Simulation summary

At the GGA-PBE level, a neutral P monovacancy (V_{P}) in monoclinic KSbP2S7 (#5) (33-atom supercell, referenced to the pure elements) shows a formation energy of 1.9 eV. At the GGA-PBE level, a neutral Si vacancy (site 2 of 2) in HfSi3O8 (C2) (24-atom cell, from the pure elements) (remark: doubtful: it includes the strain energy of another functional's geometry) shows a formation energy of 12.8 eV. According to GGA-PBEsol, a neutral Al monovacancy (V_{Al}) in orthorhombic GaAl2As3 (#44) (simulation box of 30 atoms) has a calculated widest gap near the Fermi level of 1.140 eV and a calculated gap between filled and empty levels of 0.000 eV. At the r2SCAN+D3(BJ) level, substitutional Ti on the Hf site (Ti_{Hf}) in trigonal HfZrSe2Te2 (#164) (site fraction 1/4) (remark: doubtful) shows a density of states within about 0.4 eV of the Fermi level of 0.240 states/eV per atom. According to r²SCAN, the (100) surface plane of monoclinic Co3NiSi4 (#4) (t_film = 8.9 Å) has a density of states within about 0.2 eV of the Fermi level of 0.714 states/eV per atom. At the r²SCAN level, the (100) surface plane of orthorhombic ordered CdS0.2Se0.8 (#44) (t_film = 8.7 Å) shows a calculated smallest direct gap of 1.847 eV. At the HSE level, a sheet of InS (P63/mmc) (1 layer) shows a calculated band gap of 2.8 eV. As measured, bulk InS (β, orthorhombic, Pnnm) has a band gap of 2.07 eV (indirect). At the r²SCAN level, a thin film exposing the (110) face of FeCo (roughly 10 angstroms thick) shows a magnetic moment of 2.4 μB per atom. According to GGA-PBEsol, hexagonal Mg2Ni (#180) has a formation energy of -0.1 eV per atom. When it is measured, the formation enthalpy is -51.9 kJ/mol, or -0.179 eV/atom. According to PET-OMAD-S+D3(BJ) (machine-learned potential), monoclinic CsAg3S2 (#12) has a volume of 22 Å³ per atom. As measured, CsAg3S2 (C2/m) has a volume of 24.09 Å³/atom (diffraction). According to PBE+D3(BJ), a freestanding sheet of monoclinic CdTiCl6 (#5) (1 ML) has an ionization energy of 7.8 eV. At the r²SCAN level, tetragonal Mo4MnPtNi2 (#123) shows a calculated band gap of 0.0 eV. According to WC, substitutional Pd on the Ru site (Pd_{Ru}) in orthorhombic Ru2Pt (#71) (site fraction 1/18) has a density of states within about 0.4 eV of the Fermi level of 0.984 states/eV per atom. At the r²SCAN level, the (010) surface plane of monoclinic ordered AlAs0.75Sb0.25 (#8) (t_film = 10.3 Å) shows a surface energy of 0.8 J/m². At the r²SCAN level, substitutional B on the Ge site (B_{Ge}) in monoclinic SnGeSiN4 (#11) (16.7% B-doped) shows a net spin moment of the cell of 1 μB and a largest spin moment on one atom of 0.418 μB. At the GGA-PBEsol level, the (001) surface plane of Ag (metallic silver) (t_film = 12.2 Å) shows a density of states within about 0.2 eV of the Fermi level of 0.280 states/eV per atom. According to GGA-PBEsol, a neutral O monovacancy (V_{O}) (site 2 of 2) in tetragonal SnO2 (tin(IV) oxide) (#87) (simulation box of 36 atoms) has a mean outward shift of the defect site's first shell of neighbours of 0.005 Å and a largest shift of a host atom of 0.109 Å. At the PBE0 level, the (100) surface of In3P2As (Imm2) (8.4 Å film) shows a calculated band gap of 2.5 eV. According to GGA-PBE, a neutral S interstitial (S_{i}) in rhombohedral NaLuS2 (sodium lutetium sulfide) (#166) (28-atom supercell, referenced to the pure elements) has a formation energy of 1.8 eV. According to SevenNet-l3i5 (machine-learned potential), Au3In (Pmmn) has a volume of 19 Å³ per atom. Experimentally, it has a volume of 17.98 Å³/atom (diffraction). At the GGA-PBEsol level, a neutral Li interstitial in Sn3Si5 (P-43m) (32-atom cell, Sn-rich) (remark: doubtful: it includes the strain energy of another functional's geometry) shows a formation energy of -0.1 eV. According to LDA, a freestanding sheet of Sn2GeSe6 has an ionization energy of 6.1 eV. At the HSE level, a freestanding sheet of monoclinic Bi2ScSbSe2Te4 (#6) (1 ML) (remark: doubtful) shows an electron affinity of 4.3 eV. At the PBE+D3(BJ) level, a neutral W-on-Mo antisite defect (W_{Mo}) in hexagonal ordered Mo0.5W0.5S2 (#187) (24-atom supercell, referenced to the pure elements) shows a formation energy of 0.2 eV.